Calculated properties

compound  space group  system  lab value  method  cell volume per atom [Å3/atom]
SnCSi6  #111  +1.5% [001] uniaxial strain  -  GGA-PBE  19
hcp palladium  #194  -  Pd (Fm-3m): volume 14.75 Å³/atom (diffraction)  GGA-PBEsol  15
Fe3Co3Pb2C2  Pmmm  +0.5% biaxial strain in the (100) plane  -  SevenNet-0 (machine-learned potential)  12
Sc2S2Se  #119  at 6 GPa  -  DFT-LDA  21
Cd2CuO2Cl2  #139  -  -  rev-vdW-DF2  15
IrCuAl6  #187  at 3 GPa  -  PET-OMat-S (machine-learned potential)  15
CoAu2CdZn4  #166  -  -  GGA-PBEsol  15
ordered W0.5Mo0.5O3  #25  ε_biax = +1.2% in the (001) plane  -  GGA-PBE  15
ScB3N4  #187  -  -  rev-vdW-DF2  11
α-bismuth trifluoride  -  -  volume 12.10 Å³/atom (295 K, diffraction)  GGA-PBEsol  12
Nb2W3  Fmmm  +3% biaxial strain in the (001) plane  -  AM05  17
HfNbO4  P21/c  -  -  MACE-MPA-0 (machine-learned potential)  13
NbN  Fm-3m  -  volume 10.52 Å³/atom (diffraction)  GGA-PBEsol  11
PtCo3GeSi3  #6  -  -  MACE-MPA-0 (machine-learned potential)  13
ordered Ta0.25Nb0.75N  #166  -  -  revTPSS  11
HfTiCSi  #160  ε_biax = +1.5% in the (0001) plane  -  CHGNet 0.3.0 (machine-learned potential)  15
BaSr2Ru3O9  #65  ε_biax = -1.5% in the (100) plane  -  GGA-PBE  12
Sn2CSi  #156  -  -  PET-OMAD-S (machine-learned potential)  19
NaAg4Sb2  #166  +1.5% [1-100] uniaxial strain  -  GGA-PBEsol  22
BaSnCSe  #160  at 2 GPa  -  GGA-PBE  30
full-Heusler Rh2MnSn  -  -  volume 15.20 Å³/atom (diffraction)  PET-OMat-S (machine-learned potential)  16
Sn6S  #163  ε_biax = -1% in the (0001) plane  -  GFN1-xTB (tight binding)  20
SrCuZnGe2  #119  -  -  PET-MAD-S 1.6 (machine-learned potential)  19
cupric oxide (CuO)  #63  at 1 GPa  CuO (C2/c) at ambient pressure: volume 10.13 Å³/atom (diffraction)  GGA-PBE  11
tantalum carbide (TaC)  #166  -  TaC (Fm-3m): volume 11.04 Å³/atom (diffraction)  GGA-PBEsol  13
alpha-cristobalite silica  -  ε_biax = +3% in the (110) plane  unstrained SiO2 (P41212): volume 14.11 Å³/atom (10 K, diffraction)  non-SCC DFTB (tight binding)  14
In3Ga2AlSb6  Cm  -  -  PET-OMAD-S (machine-learned potential)  32
InAl2BP4  #156  +1.5% [0001] uniaxial strain  -  r²SCAN  20
HgY  #221  -  volume 24.96 Å³/atom (diffraction)  GGA-PBE  26
Cu  Fm-3m  at 9 GPa  Cu (Fm-3m) at ambient pressure: volume 11.81 Å³/atom (diffraction)  GFN1-xTB (tight binding)  13
HfVS4  P-4m2  -  -  vdW-DF  20
Zr3MoC4  #12  +1.5% [001] uniaxial strain  -  MACE-MPA-0 (machine-learned potential)  12